DFT results

## Ba3Pd4As4 (C2/m)
r2SCAN results
line resistivity at 8 nm linewidth and 300 K (square cross-section, r2SCAN with any spin-orbit coupling correction): 85.1 μΩ-cm
r2SCAN Drude scattering time τ of electrons at 300 K, including any SOC correction: 5.6 fs
phonon-limited resistivity at 77 K from the Ziman formula (r2SCAN, including any spin-orbit correction): 21.29 μΩ-cm
Drude plasma frequency from r2SCAN, SOC-corrected where applicable: 2.95 eV
r2SCAN phonon-limited temperature coefficient of resistivity α at 300 K with any correction for spin-orbit coupling: 0.343 % per K
resistivity anisotropy ρ_max/ρ_min (r2SCAN, with any spin-orbit correction): 2.22

## Ca2RuGa3 (P6_3/mmc)
r2SCAN results
line resistivity at 8 nm linewidth and 300 K (square cross-section, r2SCAN with any spin-orbit coupling correction): 71.3 μΩ-cm
Drude scattering time τ at 300 K: 7.81 fs
phonon-limited resistivity at 77 K from the Ziman formula (r2SCAN, including any spin-orbit correction): 10.31 μΩ-cm
r2SCAN plasma frequency: 3.21 eV
r2SCAN phonon-limited temperature coefficient of resistivity α at 300 K with any correction for spin-orbit coupling: 0.356 % per K
resistivity anisotropy ρ_max/ρ_min (r2SCAN, with any spin-orbit correction): 1.23

## Zr2Pd3Cd (P4mm)
r2SCAN results
line resistivity at 8 nm linewidth and 300 K (square cross-section, r2SCAN with any spin-orbit coupling correction): 43.2 μΩ-cm
r2SCAN Drude scattering time τ of electrons at 300 K, including any SOC correction: 13.6 fs
phonon-limited resistivity at 77 K from the Ziman formula (r2SCAN, including any spin-orbit correction): 5.38 μΩ-cm
Drude plasma frequency from r2SCAN, SOC-corrected where applicable: 3.53 eV
r2SCAN phonon-limited temperature coefficient of resistivity α at 300 K with any correction for spin-orbit coupling: 0.351 % per K
electrical resistivity anisotropy ratio (max/min): 1.42

## ErCu2Ga2 (I4/mmm), spin-orbit: if heavy
r2SCAN results
line resistivity at 8 nm linewidth and 300 K (square cross-section, r2SCAN with any spin-orbit coupling correction): 21.3 μΩ-cm

## Pr4SiSe3 (I4/mmm)
r2SCAN results
line resistivity at 8 nm linewidth and 300 K (square cross-section, r2SCAN with any spin-orbit coupling correction): 40.6 μΩ-cm
r2SCAN Drude scattering time τ of electrons at 300 K, including any SOC correction: 10.9 fs
phonon-limited resistivity at 77 K from the Ziman formula (r2SCAN, including any spin-orbit correction): 4.65 μΩ-cm
Drude plasma frequency from r2SCAN, SOC-corrected where applicable: 4.07 eV
phonon-limited TCR at 300 K: 0.357 % per K
resistivity anisotropy ρ_max/ρ_min (r2SCAN, with any spin-orbit correction): 1.58

## Pr3Ni4Ge4 (Immm)
r2SCAN results
line resistivity at 8 nm linewidth and 300 K (square cross-section, r2SCAN with any spin-orbit coupling correction): 60.8 μΩ-cm
r2SCAN Drude scattering time τ of electrons at 300 K, including any SOC correction: 7.3 fs
phonon-limited resistivity at 77 K from the Ziman formula (r2SCAN, including any spin-orbit correction): 10.36 μΩ-cm
Drude plasma frequency from r2SCAN, SOC-corrected where applicable: 3.51 eV
r2SCAN phonon-limited temperature coefficient of resistivity α at 300 K with any correction for spin-orbit coupling: 0.351 % per K
electrical resistivity anisotropy ratio (max/min): 1.47

## yttrium monocarbide (C2/m)
r2SCAN results
line resistivity at 8 nm linewidth and 300 K (square cross-section, r2SCAN with any spin-orbit coupling correction): 59.4 μΩ-cm
r2SCAN Drude scattering time τ of electrons at 300 K, including any SOC correction: 8.7 fs
phonon-limited resistivity at 77 K from the Ziman formula (r2SCAN, including any spin-orbit correction): 8.14 μΩ-cm
Drude plasma frequency from r2SCAN, SOC-corrected where applicable: 3.05 eV
r2SCAN phonon-limited temperature coefficient of resistivity α at 300 K with any correction for spin-orbit coupling: 0.405 % per K
electrical resistivity anisotropy ratio (max/min): 2.03

## Ho5AsS5 (C2/m)
r2SCAN results
line resistivity at 8 nm linewidth and 300 K (square cross-section, r2SCAN with any spin-orbit coupling correction): 35.3 μΩ-cm
r2SCAN Drude scattering time τ of electrons at 300 K, including any SOC correction: 12.5 fs
phonon-limited electrical resistivity at 77 K from the Ziman formula: 3.86 μΩ-cm
Drude plasma frequency from r2SCAN, SOC-corrected where applicable: 3.99 eV
r2SCAN phonon-limited temperature coefficient of resistivity α at 300 K with any correction for spin-orbit coupling: 0.365 % per K
resistivity anisotropy ρ_max/ρ_min (r2SCAN, with any spin-orbit correction): 1.53

## Y3Se2S2 (C2/m)
r2SCAN results
line resistivity at 8 nm linewidth and 300 K (square cross-section, r2SCAN with any spin-orbit coupling correction): 47.4 μΩ-cm
r2SCAN Drude scattering time τ of electrons at 300 K, including any SOC correction: 13.2 fs
phonon-limited resistivity at 77 K from the Ziman formula (r2SCAN, including any spin-orbit correction): 5.83 μΩ-cm
Drude plasma frequency from r2SCAN, SOC-corrected where applicable: 3.11 eV
r2SCAN phonon-limited temperature coefficient of resistivity α at 300 K with any correction for spin-orbit coupling: 0.366 % per K
electrical resistivity anisotropy ratio (max/min): 2.06

## rock-salt ScAs (Fm-3m)
r2SCAN results
line resistivity at 8 nm linewidth and 300 K (square cross-section, r2SCAN with any spin-orbit coupling correction): 69.1 μΩ-cm
r2SCAN Drude scattering time τ of electrons at 300 K, including any SOC correction: 39.7 fs
phonon-limited resistivity at 77 K from the Ziman formula (r2SCAN, including any spin-orbit correction): 1.77 μΩ-cm
Drude plasma frequency from r2SCAN, SOC-corrected where applicable: 2.60 eV
r2SCAN phonon-limited temperature coefficient of resistivity α at 300 K with any correction for spin-orbit coupling: 0.391 % per K
resistivity anisotropy ρ_max/ρ_min (r2SCAN, with any spin-orbit correction): 1.00

## AlB2-type ZrB2 (P6/mmm)
r2SCAN results
line resistivity at 8 nm linewidth and 300 K (square cross-section, r2SCAN with any spin-orbit coupling correction): 29.1 μΩ-cm
r2SCAN Drude scattering time τ of electrons at 300 K, including any SOC correction: 46.1 fs
phonon-limited resistivity at 77 K from the Ziman formula (r2SCAN, including any spin-orbit correction): 0.25 μΩ-cm
Drude plasma frequency from r2SCAN, SOC-corrected where applicable: 4.54 eV
r2SCAN phonon-limited temperature coefficient of resistivity α at 300 K with any correction for spin-orbit coupling: 0.518 % per K
resistivity anisotropy ρ_max/ρ_min (r2SCAN, with any spin-orbit correction): 1.23

## V3SiC (Cmcm)
r2SCAN results
line resistivity at 8 nm linewidth and 300 K (square cross-section, r2SCAN with any spin-orbit coupling correction): 33.7 μΩ-cm
r2SCAN Drude scattering time τ of electrons at 300 K, including any SOC correction: 10.2 fs
phonon-limited resistivity at 77 K from the Ziman formula (r2SCAN, including any spin-orbit correction): 4.05 μΩ-cm
Drude plasma frequency from r2SCAN, SOC-corrected where applicable: 3.12 eV
r2SCAN phonon-limited temperature coefficient of resistivity α at 300 K with any correction for spin-orbit coupling: 0.422 % per K
resistivity anisotropy ρ_max/ρ_min (r2SCAN, with any spin-orbit correction): 2.90

## epsilon-titanium(II) oxide
r2SCAN results
line resistivity at 8 nm linewidth and 300 K (square cross-section, r2SCAN with any spin-orbit coupling correction): 68.5 μΩ-cm
r2SCAN Drude scattering time τ of electrons at 300 K, including any SOC correction: 53.1 fs
phonon-limited resistivity at 77 K from the Ziman formula (r2SCAN, including any spin-orbit correction): 1.67 μΩ-cm
Drude plasma frequency from r2SCAN, SOC-corrected where applicable: 1.92 eV
phonon-limited TCR at 300 K: 0.454 % per K
resistivity anisotropy ρ_max/ρ_min (r2SCAN, with any spin-orbit correction): 1.14

## Ho2Cu4As5 (I4/mmm)
r2SCAN results
line resistivity at 8 nm linewidth and 300 K (square cross-section, r2SCAN with any spin-orbit coupling correction): 38.3 μΩ-cm
r2SCAN Drude scattering time τ of electrons at 300 K, including any SOC correction: 8.6 fs
phonon-limited resistivity at 77 K from the Ziman formula (r2SCAN, including any spin-orbit correction): 6.35 μΩ-cm
Drude plasma frequency from r2SCAN, SOC-corrected where applicable: 4.23 eV
r2SCAN phonon-limited temperature coefficient of resistivity α at 300 K with any correction for spin-orbit coupling: 0.347 % per K
electrical resistivity anisotropy ratio (max/min): 7.16

## molybdenum diboride (P6_3/mmc), spin-orbit: if heavy
r2SCAN results
line resistivity at 8 nm linewidth and 300 K (square cross-section, r2SCAN with any spin-orbit coupling correction): 17.3 μΩ-cm

## Ti2GaN MAX phase
r2SCAN results
line resistivity at 8 nm linewidth and 300 K (square cross-section, r2SCAN with any spin-orbit coupling correction): 34.5 μΩ-cm
r2SCAN Drude scattering time τ of electrons at 300 K, including any SOC correction: 15.7 fs
phonon-limited resistivity at 77 K from the Ziman formula (r2SCAN, including any spin-orbit correction): 2.10 μΩ-cm
Drude plasma frequency from r2SCAN, SOC-corrected where applicable: 3.77 eV
r2SCAN phonon-limited temperature coefficient of resistivity α at 300 K with any correction for spin-orbit coupling: 0.422 % per K
electrical resistivity anisotropy ratio (max/min): 1.15

## La3NiGa (C2/m)
r2SCAN results
line resistivity at 8 nm linewidth and 300 K (square cross-section, r2SCAN with any spin-orbit coupling correction): 229.1 μΩ-cm
r2SCAN Drude scattering time τ of electrons at 300 K, including any SOC correction: 3.6 fs
phonon-limited resistivity at 77 K from the Ziman formula (r2SCAN, including any spin-orbit correction): 61.65 μΩ-cm
Drude plasma frequency from r2SCAN, SOC-corrected where applicable: 2.23 eV
r2SCAN phonon-limited temperature coefficient of resistivity α at 300 K with any correction for spin-orbit coupling: 0.340 % per K
electrical resistivity anisotropy ratio (max/min): 1.70

## Sc4As3Se (Cmmm)
r2SCAN results
line resistivity at 8 nm linewidth and 300 K (square cross-section, r2SCAN with any spin-orbit coupling correction): 32.2 μΩ-cm
Drude scattering time τ at 300 K: 20.3 fs
phonon-limited resistivity at 77 K from the Ziman formula (r2SCAN, including any spin-orbit correction): 1.69 μΩ-cm
r2SCAN plasma frequency: 3.83 eV
r2SCAN phonon-limited temperature coefficient of resistivity α at 300 K with any correction for spin-orbit coupling: 0.386 % per K
resistivity anisotropy ρ_max/ρ_min (r2SCAN, with any spin-orbit correction): 1.03

## Zr3Pd4Ge4 (Immm)
r2SCAN results
line resistivity at 8 nm linewidth and 300 K (square cross-section, r2SCAN with any spin-orbit coupling correction): 77.2 μΩ-cm
r2SCAN Drude scattering time τ of electrons at 300 K, including any SOC correction: 25.7 fs
phonon-limited resistivity at 77 K from the Ziman formula (r2SCAN, including any spin-orbit correction): 10.26 μΩ-cm
Drude plasma frequency from r2SCAN, SOC-corrected where applicable: 1.76 eV
phonon-limited TCR at 300 K: 0.357 % per K
resistivity anisotropy ρ_max/ρ_min (r2SCAN, with any spin-orbit correction): 4.88

## Pd3Ag4 (Immm)
r2SCAN results
line resistivity at 8 nm linewidth and 300 K (square cross-section, r2SCAN with any spin-orbit coupling correction): 10.9 μΩ-cm
r2SCAN Drude scattering time τ of electrons at 300 K, including any SOC correction: 52.5 fs
phonon-limited resistivity at 77 K from the Ziman formula (r2SCAN, including any spin-orbit correction): 0.43 μΩ-cm
r2SCAN plasma frequency: 6.19 eV
r2SCAN phonon-limited temperature coefficient of resistivity α at 300 K with any correction for spin-orbit coupling: 0.352 % per K
resistivity anisotropy ρ_max/ρ_min (r2SCAN, with any spin-orbit correction): 1.74

## Ti3ON (Imm2), spin-orbit: if heavy
r2SCAN results
line resistivity at 8 nm linewidth and 300 K (square cross-section, r2SCAN with any spin-orbit coupling correction): 33.8 μΩ-cm

## Nb3SiC (Cmcm)
r2SCAN results
line resistivity at 8 nm linewidth and 300 K (square cross-section, r2SCAN with any spin-orbit coupling correction): 33.8 μΩ-cm
r2SCAN Drude scattering time τ of electrons at 300 K, including any SOC correction: 9.3 fs
phonon-limited resistivity at 77 K from the Ziman formula (r2SCAN, including any spin-orbit correction): 4.27 μΩ-cm
Drude plasma frequency from r2SCAN, SOC-corrected where applicable: 3.65 eV
r2SCAN phonon-limited temperature coefficient of resistivity α at 300 K with any correction for spin-orbit coupling: 0.407 % per K
electrical resistivity anisotropy ratio (max/min): 2.52

## rock-salt holmium monoselenide
r2SCAN results
line resistivity at 8 nm linewidth and 300 K (square cross-section, r2SCAN with any spin-orbit coupling correction): 44.7 μΩ-cm
Drude scattering time τ at 300 K: 2.98 fs
phonon-limited resistivity at 77 K from the Ziman formula (r2SCAN, including any spin-orbit correction): 8.19 μΩ-cm
r2SCAN plasma frequency: 6.74 eV
r2SCAN phonon-limited temperature coefficient of resistivity α at 300 K with any correction for spin-orbit coupling: 0.340 % per K
resistivity anisotropy ρ_max/ρ_min (r2SCAN, with any spin-orbit correction): 1.00

## rock-salt zirconium(III) nitride (Fm-3m)
r2SCAN results
line resistivity at 8 nm linewidth and 300 K (square cross-section, r2SCAN with any spin-orbit coupling correction): 20.8 μΩ-cm
Drude scattering time τ at 300 K: 4.27 fs
phonon-limited resistivity at 77 K from the Ziman formula (r2SCAN, including any spin-orbit correction): 1.39 μΩ-cm
r2SCAN plasma frequency: 8.90 eV
r2SCAN phonon-limited temperature coefficient of resistivity α at 300 K with any correction for spin-orbit coupling: 0.421 % per K
resistivity anisotropy ρ_max/ρ_min (r2SCAN, with any spin-orbit correction): 1.00
lab value: ZrN (Fm-3m): plasma energy = 8.07 eV (film, 295 K, Drude-Lorentz fit to published optical spectra)

## α-ThSi2-type LaSi2 (I41/amd)
r2SCAN results
line resistivity at 8 nm linewidth and 300 K (square cross-section, r2SCAN with any spin-orbit coupling correction): 36.3 μΩ-cm
r2SCAN Drude scattering time τ of electrons at 300 K, including any SOC correction: 8.9 fs
phonon-limited resistivity at 77 K from the Ziman formula (r2SCAN, including any spin-orbit correction): 2.82 μΩ-cm
Drude plasma frequency from r2SCAN, SOC-corrected where applicable: 4.96 eV
r2SCAN phonon-limited temperature coefficient of resistivity α at 300 K with any correction for spin-orbit coupling: 0.385 % per K
electrical resistivity anisotropy ratio (max/min): 1.08

## Sc3Ni2Zn9 (Immm)
r2SCAN results
line resistivity at 8 nm linewidth and 300 K (square cross-section, r2SCAN with any spin-orbit coupling correction): 40.9 μΩ-cm
r2SCAN Drude scattering time τ of electrons at 300 K, including any SOC correction: 7.6 fs
phonon-limited resistivity at 77 K from the Ziman formula (r2SCAN, including any spin-orbit correction): 6.63 μΩ-cm
Drude plasma frequency from r2SCAN, SOC-corrected where applicable: 4.14 eV
r2SCAN phonon-limited temperature coefficient of resistivity α at 300 K with any correction for spin-orbit coupling: 0.355 % per K
resistivity anisotropy ρ_max/ρ_min (r2SCAN, with any spin-orbit correction): 1.38

## aluminium diboride (P6/mmm)
r2SCAN results
line resistivity at 8 nm linewidth and 300 K (square cross-section, r2SCAN with any spin-orbit coupling correction): 12.4 μΩ-cm
Drude scattering time τ at 300 K: 14.6 fs
phonon-limited resistivity at 77 K from the Ziman formula (r2SCAN, including any spin-orbit correction): 0.11 μΩ-cm
r2SCAN plasma frequency: 9.19 eV
r2SCAN phonon-limited temperature coefficient of resistivity α at 300 K with any correction for spin-orbit coupling: 0.551 % per K
resistivity anisotropy ρ_max/ρ_min (r2SCAN, with any spin-orbit correction): 1.19

## Y5Al2O2 (Imma)
r2SCAN results
line resistivity at 8 nm linewidth and 300 K (square cross-section, r2SCAN with any spin-orbit coupling correction): 105.3 μΩ-cm
r2SCAN Drude scattering time τ of electrons at 300 K, including any SOC correction: 9.7 fs
phonon-limited electrical resistivity at 77 K from the Ziman formula: 23.76 μΩ-cm
Drude plasma frequency from r2SCAN, SOC-corrected where applicable: 2.01 eV
r2SCAN phonon-limited temperature coefficient of resistivity α at 300 K with any correction for spin-orbit coupling: 0.357 % per K
resistivity anisotropy ρ_max/ρ_min (r2SCAN, with any spin-orbit correction): 2.23

## β-zirconium monosilicide (Cmcm)
r2SCAN results
line resistivity at 8 nm linewidth and 300 K (square cross-section, r2SCAN with any spin-orbit coupling correction): 32.4 μΩ-cm
r2SCAN Drude scattering time τ of electrons at 300 K, including any SOC correction: 27.1 fs
phonon-limited resistivity at 77 K from the Ziman formula (r2SCAN, including any spin-orbit correction): 1.29 μΩ-cm
Drude plasma frequency from r2SCAN, SOC-corrected where applicable: 3.67 eV
phonon-limited TCR at 300 K: 0.403 % per K
resistivity anisotropy ρ_max/ρ_min (r2SCAN, with any spin-orbit correction): 1.31

## Nb2BN (Cmcm)
r2SCAN results
line resistivity at 8 nm linewidth and 300 K (square cross-section, r2SCAN with any spin-orbit coupling correction): 31.8 μΩ-cm
r2SCAN Drude scattering time τ of electrons at 300 K, including any SOC correction: 8.8 fs
phonon-limited resistivity at 77 K from the Ziman formula (r2SCAN, including any spin-orbit correction): 3.14 μΩ-cm
Drude plasma frequency from r2SCAN, SOC-corrected where applicable: 4.78 eV
r2SCAN phonon-limited temperature coefficient of resistivity α at 300 K with any correction for spin-orbit coupling: 0.397 % per K
electrical resistivity anisotropy ratio (max/min): 2.43

## Zr3GaN (Cmcm)
r2SCAN results
line resistivity at 8 nm linewidth and 300 K (square cross-section, r2SCAN with any spin-orbit coupling correction): 23.7 μΩ-cm
r2SCAN Drude scattering time τ of electrons at 300 K, including any SOC correction: 9.9 fs
phonon-limited resistivity at 77 K from the Ziman formula (r2SCAN, including any spin-orbit correction): 4.40 μΩ-cm
Drude plasma frequency from r2SCAN, SOC-corrected where applicable: 3.84 eV
r2SCAN phonon-limited temperature coefficient of resistivity α at 300 K with any correction for spin-orbit coupling: 0.380 % per K
resistivity anisotropy ρ_max/ρ_min (r2SCAN, with any spin-orbit correction): 5.23

## silver subfluoride (Ag2F) (P-3m1)
r2SCAN results
line resistivity at 8 nm linewidth and 300 K (square cross-section, r2SCAN with any spin-orbit coupling correction): 26.4 μΩ-cm
Drude scattering time τ at 300 K: 14.1 fs
phonon-limited resistivity at 77 K from the Ziman formula (r2SCAN, including any spin-orbit correction): 2.75 μΩ-cm
r2SCAN plasma frequency: 4.78 eV
r2SCAN phonon-limited temperature coefficient of resistivity α at 300 K with any correction for spin-orbit coupling: 0.356 % per K
resistivity anisotropy ρ_max/ρ_min (r2SCAN, with any spin-orbit correction): 7.16